| Formula | Symmetry | System | Functional | Remark | Result |
|---|---|---|---|---|---|
| HfAl4C4 | P-3m1 | - | r2SCAN meta-GGA | - | bulk modulus 188 GPa |
| NaLa2Al3Hf2O12 | I4_1/acd | - | an estimate of Ce³⁺'s light (PBEsol ΔSCF and a learned potential's force constants) | - | Ce(III) luminescence Stokes shift (est.) 0.23 eV; predicted full width at half maximum of each of the two Ce³⁺ emission sub-bands at room temperature 208 meV |
| HfZrO2Se2 | P2_1 | N replacing O | the study of a defect (r2SCAN, along one configuration coordinate) | - | RT width of the acceptor PL band 0.39 eV; HR factor of the defect 16.0 |
| Cs4BaCaH8 | P4/nmm | - | DD-r2SCANH with spin-orbit coupling | - | offset of the lowest direct gap above the band gap computed with DD-r²SCANH 0.83 eV |
| CsBeSi3P5 | C2/c | - | r2SCAN meta-GGA | - | mean surface energy of the equilibrium morphology 0.48 J/m2; proportion of the equilibrium particle surface occupied by the dominant facet type 62 %; flatness of the crystal's equilibrium form 2.97; elongation of the Wulff shape 1.09; sphericity of the equilibrium crystal shape 0.72; 5 nm particle formation energy -0.339 eV atom⁻¹ |
| Li2VCl6 | R-3 | bands: r2scan | constrained RPA (on r2SCAN's bands without spin) | - | cRPA Hubbard U for the frontier d bands 3.6 eV; J_H (cRPA, frontier d bands) 0.41 eV; cRPA U/W ratio of the frontier d bands 11.05; energy needed to transfer an electron from one ion to another, normalized by its orbitals' broadening from hopping 7.53 |
| K2ZnS2 | Ibam | - | r2SCAN meta-GGA | - | shear modulus G 13 GPa; tensile modulus 34 GPa |
| Hf3TaC4 | Cmmm | (201) surface | RPBE | - | DFT (RPBE) adsorption energy for H* -0.07 eV |
| Ti3Se2S2 | C2/m | - | r2SCAN meta-GGA | - | theoretical E_gap 0.00 eV |
| In7Ga5O18 | Cm | - | r2SCAN meta-GGA | - | net magnetic moment μ 0.00 μ_B/atom |
| Ag2SnSe2S | Cmc2_1 | - | r2SCAN+rVV10 | - | net magnetic moment μ 0.00 μ_B/atom |
| CsSbN2 | Pbca | - | r2SCAN+rVV10 | - | density 5.84 g/cc; decomposition energy ΔE_d (compound minus competing phases) 442 meV per atom; crystal binding energy relative to isolated atoms 3.18 eV atom⁻¹ |
| VCoRu3Al3 | R-3m | - | r2SCAN meta-GGA | - | cell volume per atom 12.8 Å3/atom |
| Pb2(BF4)F3(01-15) | R-3m | - | r2SCAN+rVV10 | perhaps lowered by a distortion | specific surface energy 0.16 J/m2 |
| Cs7Ca2H11 | I4/mmm | - | G₀W₀@r2SCAN (with r2SCAN's spin-orbit coupling added) | - | theoretical lowest direct energy gap at the G0W0 level including spin–orbit interaction 5.01 eV; smallest vertical gap minus band gap by single-shot GW including spin-orbit effects 0.00 eV |
| LiInTe | P4/nmm | - | r2SCAN+rVV10 | - | enthalpy of formation -0.60 eV atom⁻¹ |
| ScNiB3 | P3m1 | (0001) surface | RPBE | - | DFT (RPBE) adsorption energy for H* 0.06 eV; DFT-RPBE OH adsorption energy 0.21 eV; RPBE ΔΔE_ads (H − OH) -0.15 eV |
| cubic zirconium(IV) carbide | - | - | DFT-LDA | - | theoretical E_gap 0.00 eV |
| Pd5Tl3 | Pbcm | - | r2SCAN meta-GGA | - | cell volume per atom 18.6 Å3/atom |
| Y5Ni10Al2 | Imm2 | He in an interstitial position | r2SCAN meta-GGA | in a cell of 17 atoms | binding energy for single-He insertion -0.99 eV; relaxation volume of one He interstitial 2.8 Å3 |
| BaCuGa(1 0 0) | C2/m | - | r2SCAN meta-GGA | - | specific surface energy 0.73 J/m2 |
| RbGa3Te4 | Cm | - | r2SCAN+rVV10 | - | shear modulus G 9 GPa; tensile modulus 24 GPa |
| LiSbTeO6 | P-31c | - | r2SCAN meta-GGA | - | density 5.33 g/cc; crystal binding energy relative to isolated atoms 4.05 eV atom⁻¹ |
| zinc nickel cyanide | P4_2/mcm | - | HSEsol | - | net magnetic moment μ 0.00 μ_B/atom |
| RbGa2Al5O2N6 | I-4m2 | - | r2SCAN+rVV10 | - | net magnetic moment μ 0.00 μ_B/atom |
| LaCdAsTe(0001) | P-3m1 | - | r2SCAN+rVV10 | - | specific surface energy 0.13 J/m2 |
| thallium(I) difluorophosphate(0 2 1) | Cmcm | - | r2SCAN+rVV10 | perhaps lowered by a distortion | specific surface energy 0.23 J/m2 |
| Al2CS | Pna21 | - | r2SCAN+rVV10 | - | bulk modulus 121 GPa |
| W2AlSi3(1 1 0) | P4mm | - | r2SCAN meta-GGA | - | work function 4.23 eV |
| Bi2Se2S | Pnma | - | HSE06+D3 | - | cell volume per atom 25.4 Å3/atom |
| rock-salt SrO | Fm-3m | (100) surface | RPBE | - | DFT (RPBE) adsorption energy for C* 4.82 eV |
| nickel sulphate | Cmcm | - | r2SCAN meta-GGA | - | net magnetic moment μ 0.00 μ_B/atom |